Computed values

GGA-PBE gives tetragonal perovskite SrSnO3 an E_f of -2.2 eV/atom.

DFT-LDA predicts that NaNbO3 [R3c] has a volume of 12 Å^3/atom. As measured, NaNbO3 (R3c) has a volume of 11.93 Å³/atom (84 K, diffraction).

r²SCAN gives Sn2SSe [P2_1/c] (remark: doubtful: it includes the strain energy of another functional's geometry) an energy relative to the Pmn21 ordering of -0.867 meV per atom.

GGA-PBEsol gives Ag2CoAl [Fm-3m] a magnetic moment of 0.3 μB/atom.

r²SCAN gives LaIr3 [R-3m] (at 4 GPa) a volume strain ε_V of -1.883 %.

r²SCAN gives NbFeP [F-43m] a volume of 14 Å^3/atom.

r²SCAN predicts that Cd2Cr2MnO8 [Cm] has a magnetic moment of 0.5 μB/atom.

GGA-PBEsol gives MoCSi [I4mm] a D(E) averaged from about 0.2 eV below to about 0.2 eV above E_F of 0.409 states/eV per atom and a Fermi velocity averaged over the Fermi surface of 4.746 10⁵ m/s.

WC gives delta-NbN (at a pressure of 1.5 GPa) a D(E) averaged from about 0.2 eV below to about 0.2 eV above E_F of 0.469 states/eV per atom.

GGA-PBE gives TaW4 [C2/m] (remark: doubtful: it includes the strain energy of another functional's geometry) an E_f of -0.1 eV/atom.

PET-OMat-S+D3(BJ) (machine-learned potential) gives Zn2SSe [P-4m2] a volume of 21 Å^3/atom.

GGA-PBEsol predicts that MnHfF6 [Fm-3m] (remark: doubtful: it includes the strain energy of another functional's geometry) has an E_f of -3.2 eV/atom.

HSE predicts that a 2D sheet of YInTe2Cl2 (under an in-plane biaxial strain of +2.4%) (remark: doubtful) has an electron affinity χ of 3.7 eV.

rev-vdW-DF2 predicts that Cu2ZnSnS4 [P4mm] has an E_f of -0.2 eV/atom. Measurements on Cu2ZnSnS4 (I-4) find a formation enthalpy of -468 kJ/mol, or -0.606 eV per atom (at 298 K, by reaction calorimetry from simple sulphides).

GGA-PBEsol gives SnS2 [Fd-3m] (-0.5% biaxial strain in the (001) plane) a volume of 24 Å^3/atom.

GGA-PBEsol predicts that Cd4Te3S [Cm] has a calculated band gap of 0.3 eV.

rVV10 gives Mo2SeTe3 [P3m1] (uniaxially strained by +1% along [0001]) a length of lattice vector a of 3.534 angstrom, a lattice parameter c of 14.09 angstrom, a crystallographic density D_x of 7.125 g cm⁻³, a nearest-neighbor distance averaged over all atoms of 2.705 angstrom, a shortest Se nearest-neighbour distance of 2.602 angstrom and a longest Se–neighbour distance in the first coordination sphere of 2.602 angstrom.

PBE+D3(BJ) predicts that Sb2Se2Te [R-3m] (under biaxial strain of +3% in the (0001) plane, other dimensions fixed) (remark: without LO-TO splitting) has a highest-frequency Γ mode without LO–TO splitting of 178 1/cm.

PET-MAD-S 1.6 (machine-learned potential) predicts that Tl2CS [R-3m] has a bulk modulus K of 83 GPa.

GGA-PBEsol predicts that cubic SnP (uniaxially strained by +1.5% along [001]) has a lowest optical phonon frequency at Γ (imaginary shown as negative) of 82.37 1/cm.

PBE+D3(BJ) predicts that WO2 [Fm-3m] has a volume of 10 Å^3/atom. Measurements on WO2 (P21/c) find a volume of 11.09 Å³/atom (diffraction).

mBJ predicts that jadeite (NaAlSi2O6) has a calculated direct band gap of 7.762 eV.

PET-OMat-S (machine-learned potential) gives SiGe [P-6m2] (uniaxial [11-20] strain of +1.6%, laterally clamped) a lowest optical phonon frequency at Γ (imaginary shown as negative) of 52.04 1/cm.

SevenNet-0 (machine-learned potential) predicts that MgGeO2 [Pmn2_1] (remark: doubtful: it relaxed to a cell whose proportions differ from the given one's by over 8%) has a lowest optical phonon frequency at Γ (imaginary shown as negative) of -64.71 1/cm.

PET-OMat-S (machine-learned potential) gives V3NbC4 [Cmmm] (remark: without LO-TO splitting) a highest-frequency Γ mode without LO–TO splitting of 742 1/cm.

mBJ gives GaAlBN3 [P3m1] (at a pressure of 10 GPa) (remark: doubtful) a directionally averaged hole effective mass (harmonic mean) of 0.673 m_e.

r²SCAN predicts that Zn5SSe3Te [Imm2] has an E_f of -0.8 eV/atom.

SevenNet-l3i5 (machine-learned potential) gives ZrWO4 [Pc] a bulk modulus K of 206 GPa.

PET-MAD-S 1.6 (machine-learned potential) gives Ge3Si3N8 [Pm] (+0.8% biaxial strain in the (010) plane) a strain energy per atom of 2.156 meV per atom and an avg. in-plane stress (+ = tension) of 3.797 GPa.

SCAN predicts that Sn3C2Ge [P3m1] has a D(E) averaged from about 0.2 eV below to about 0.2 eV above E_F of 0.172 states/eV per atom.

GGA-PBEsol gives a 2D sheet of BiSb3Se4Te2 (under an in-plane biaxial strain of -1.6%) an electron affinity χ of 4.7 eV.

rigid-ion Morse (force field) gives ZrTi3O8 [P-4m2] a volume of 12 Å^3/atom.